Calculated properties

PBEsol gives ScMn5 [F-43m] (remark: not the ground state) a mean atomic volume of 12.3 Å³/atom.
rVV10 predicts that S5 Se1 W3 [P3m1] has a mean atomic volume of 19.0 Å³/atom.
PBEsol predicts that B2 P1 Sb1 [R3m] has a mean atomic volume of 14.7 Å³/atom.
r²SCAN-L predicts that Be1 Li1 O4 V1 [I-4] has a mean atomic volume of 11.0 Å³/atom.
PBEsol gives La2GeMoO8 [I-4] (+1.6% biaxial strain in the (001) plane) a mean atomic volume of 13.6 Å³/atom.
r2SCAN gives Cs2PtI2Br2 [Pmm2] a mean atomic volume of 46.9 Å³/atom.
SevenNet-0 (machine-learned potential) predicts that O6 Ru1 Sr2 Tl1 [Fm-3m] (remark: not the ground state) has a mean atomic volume of 14.5 Å³/atom.
SG4 predicts that Cu4Zr2Se3S3 [Cm] has a mean atomic volume of 19.2 Å³/atom.
PBEsol predicts that Ge3 In2 La2 Si1 [P3m1] has a mean atomic volume of 23.9 Å³/atom.
MS0 gives Co1 Dy1 Si1 [P4/nmm] a mean atomic volume of 17.1 Å³/atom. As measured, Co1 Dy1 Si1 (Pnma) has a volume of 16.86 Å³/atom (diffraction).
PBEsol predicts that Ir1 Pt1 Si1 [F-43m] has a mean atomic volume of 14.8 Å³/atom.
r2SCAN predicts that As1 Cu1 O1 Pd1 [P4/nmm] has a mean atomic volume of 16.5 Å³/atom.
r²SCAN+D3(BJ) gives Li1 O4 Sc1 Zn2 [I-42m] a mean atomic volume of 11.8 Å³/atom.
HSE06 gives wurtzite zinc telluride (+1% biaxial strain in the (11-20) plane) a mean atomic volume of 29.4 Å³/atom. In the lab, unstrained ZnTe (P63mc) shows a volume of 27.59 Å³/atom (diffraction).
rVV10 predicts that Bi2 Ga2 S1 Te5 [R3m] has a mean atomic volume of 30.8 Å³/atom.
rVV10 gives S2 Se4 Sn2 Zr1 [P3m1] a mean atomic volume of 25.5 Å³/atom.